CdRb$_{2}$O$_{2}$ (I4/mmm, No. 139) was studied in mBEEF, where its direction-averaged hole mass m$_{h}$ (harmonic mean) equals 2.514 m₀.
MoP$_{2}$ (Cmc2$_{1}$, No. 36) (uniaxial strain ∥ [100]: -0.5%) was studied in r2SCAN, where its lowest ω$_{opt}$(Γ) (< 0 if imaginary) equals 217.5 cm⁻¹.
PbZn$_{2}$BeTe$_{4}$ (P-42m, No. 111) was studied in r2SCAN, where its lowest ω$_{opt}$(Γ) (< 0 if imaginary) equals 37.58 cm⁻¹.
Co$_{3}$Mo (Pm-3m, No. 221) was studied in PET-OMat-S (machine-learned potential), where its lowest ω$_{opt}$(Γ) (< 0 if imaginary) equals 154.2 cm⁻¹.
Within r2SCAN, PtCs$_{2}$Cl$_{2}$Br$_{2}$ (Pmm2, No. 25) (-2% (001) biaxial strain) is found to have a calculated minimum direct band gap of 2.157 eV.
GaFeCo$_{2}$ (P4/mmm, No. 123) was studied in r²SCAN+SOC, where its density of states within about 0.4 eV of the Fermi energy equals 0.537 states/eV per atom, its max. atomic spin moment m$_{s}$ equals 2.950 μ_B and its largest orbital moment magnitude on any atom equals 0.042 μ_B.
Within PBEsol, ZnRhSr$_{2}$ (R3m, No. 160) is found to have a calculated bandgap energy of 0.00 eV.
Ga$_{5}$In$_{2}$P$_{3}$Sb$_{4}$ (R3m, No. 160) was studied in PBEsol, where its formation energy equals -0.16 eV/atom.
WMo3C4 (Pmm2) was studied in LDA, where its formation energy equals -0.23 eV/atom.
Within PBEsol, Pd$_{3}$Co (P4/mmm, No. 123) (-1% (001) biaxial strain) is found to have a lowest ω$_{opt}$(Γ) (< 0 if imaginary) of 113.2 cm⁻¹.
Within r²SCAN+D3(BJ)-ATM, SnZnRb$_{2}$Te$_{4}$ (I-42m, No. 121) is found to have a total (electronic + ionic) dielectric constant of 9.8.
Within PET-OMat-S (machine-learned potential), IrPd (P4/mmm) is found to have a bulk modulus K of 249 GPa.
CuCd$_{5}$Pd$_{2}$ (Cmmm, No. 65) was studied in vdW-DF3-opt1, where its density of states within about 0.2 eV of the Fermi energy equals 0.314 states/eV per atom.
TaAlSrBaO$_{6}$ (F-43m, No. 216) was studied in TASK, where its CBM effective mass equals 0.94 m₀.
Within r2SCAN, InAu$_{3}$Sc$_{4}$ (R-3m, No. 166) (+2% (10-10) biaxial strain) is found to have a mean atomic volume of 20.5 Å^3/atom.
Experimentally, unstrained FeNi3 (Pm-3m) has a volume of 11.14 Å³/atom (diffraction). awaruite (FeNi$_{3}$) (uniaxial strain ∥ [110]: -1%) was studied in r²SCAN+rVV10, where its mean atomic volume equals 10.7 Å^3/atom.
AuAgRh$_{4}$La$_{4}$ (C2/m, No. 12) was studied in r2SCAN, where its longitudinal wave velocity of the polycrystalline aggregate equals 3.413 km s⁻¹, its speed of sound (shear waves, polycrystal) equals 1.357 km s⁻¹ and its θ$_{D}$ from elastic constants equals 160.0 K.
NbWSe4 (Cm, no. 8) (on the lattice of NbWTe4) was studied in BEEF-vdW, where its calculated bandgap energy equals 0.00 eV.
Sr2SiO4 (I4/mmm) was studied in TM, where its calculated minimum direct band gap equals 4.469 eV.
Within SevenNet-0 (machine-learned potential), ordered Sn$_{0.3}$Si$_{0.7}$ (I-4m2, No. 119) (remark: without LO-TO splitting) is found to have a highest optical phonon frequency at Γ of 425 cm⁻¹.
NiW$_{3}$Ta$_{2}$ (R-3m, No. 166) was studied in PBEsol, where its mean atomic volume equals 15.9 Å^3/atom.
MoTa$_{2}$Se$_{4}$Te$_{2}$ (P3m1, No. 156) was studied in HSE06 (remark: doubtful: it includes the strain energy of another functional's geometry), where its formation energy equals -0.70 eV/atom.
Within HSE06, B2 IrAl (Pm-3m) (+1.5% biaxial strain in the (110) plane) (remark: doubtful) is found to have an avg. Fermi velocity v$_{F}$ of 4.457 10⁵ m/s.
InBPAs (Pmm2) was studied in PBEsol, where its mean atomic volume equals 18.7 Å^3/atom.
ordered PbSnTe$_{0.5}$SSe$_{0.5}$ (Cm, No. 8) was studied in PBEsol, where its bulk modulus K equals 54 GPa.
B11 AuTi (P4/nmm, No. 129) (uniaxial strain ∥ [001]: +1.6%) was studied in LDA, where its density of states within about 0.2 eV of the Fermi energy equals 0.538 states/eV per atom and its avg. Fermi velocity v$_{F}$ equals 4.232 10⁵ m/s.
SnRuNb$_{6}$ (Pm-3, No. 200) was studied in optB88-vdW, where its formation energy equals -0.13 eV/atom.
When unstrained ZrS2 (P-3m1) is measured, the highest zone-centre phonon is 335 cm⁻¹ (Raman at room temperature). ZrS$_{2}$ (P6$_{3}$mc, No. 186) ((0001) plane strained biaxially by -4.5%, remaining dimensions unchanged) was studied in BEEF-vdW (remark: without LO-TO splitting), where its highest optical phonon frequency at Γ equals 370 cm⁻¹.
ordered GaAs$_{0.25}$P$_{0.25}$Sb$_{0.5}$ (I-4, No. 82) was studied in HSE06, where its calculated bandgap energy equals 1.24 eV.
Within HISS+SOC, CdPb$_{3}$Te$_{4}$ (Pmmm, No. 47) (+2% (001) biaxial strain) is found to have a mean atomic volume of 33.3 Å^3/atom.
RuPt4 (R-3m) was studied in PBEsol (remark: without LO-TO splitting), where its highest optical phonon frequency at Γ equals 222 cm⁻¹.
IrPdCuGa (F-43m) (at 5 GPa) was studied in HSE06, where its density of states within about 0.2 eV of the Fermi energy equals 0.252 states/eV per atom and its avg. Fermi velocity v$_{F}$ equals 7.597 10⁵ m/s.